## Te3MoO12 (space group Im-3m, No. 229)
MACE-MPA-0 (machine-learned potential) results
bulk modulus: 158 GPa

## ZnMgSi2O6 (space group R3, No. 146)
r²SCAN results
bulk modulus: 211 GPa

## PtGe (platinum monogermanide) (space group F-43m, No. 216), same cell size and shape as SnGe
GGA-PBEsol results
bulk modulus: 12 GPa

## zincblende Si0.5Ge0.5
LDA results
bulk modulus: 86 GPa

## Sc2GaN3 (space group P-3m1), on the lattice of Sc2InN3
SevenNet-l3i5 (machine-learned potential) results
bulk modulus: 140 GPa

## CSi3O8 (space group C2, No. 5)
MACE-MPA-0+D3(BJ) (machine-learned potential) results
bulk modulus: 37 GPa

## AlGa2As3 (space group I-4m2, No. 119)
PET-MAD-S 1.6+D3(BJ) (machine-learned potential) results
bulk modulus: 67 GPa

## Ag (space group Fm-3m)
r²SCAN results
bulk modulus: 104 GPa
observed: bulk modulus = 105 GPa (adiabatic)

## Al3GaIn2P6 (space group P3m1, No. 156)
GFN1-xTB (tight binding) results
bulk modulus: 70 GPa

## ScRuFe2O6 (space group R3)
SevenNet-l3i5 (machine-learned potential) results
bulk modulus: 171 GPa

## SiPSe3 (space group P2_1/c, No. 14)
PET-OMAD-S (machine-learned potential) results
bulk modulus: 19 GPa

## orthorhombic perovskite SZO (space group Pnma, No. 62)
MACE-MPA-0 (machine-learned potential) results
bulk modulus: 148 GPa
observed: bulk modulus = 157 GPa (powder, quoted from McKnight et al. and Knight and Bull)

## BiCaLi (space group F-43m, No. 216)
MACE-MPA-0 (machine-learned potential) results
bulk modulus: 30 GPa

## ordered W0.25Mo0.75S2 (space group P-6m2, No. 187)
rev-vdW-DF2 results
bulk modulus: 58 GPa

## δ-titanium mononitride
GGA-PBEsol results
bulk modulus: 300 GPa
observed: bulk modulus = 318 GPa (rock-salt)

## Ta3SiC4 (space group P-43m)
PET-OMat-S (machine-learned potential) results
bulk modulus: 199 GPa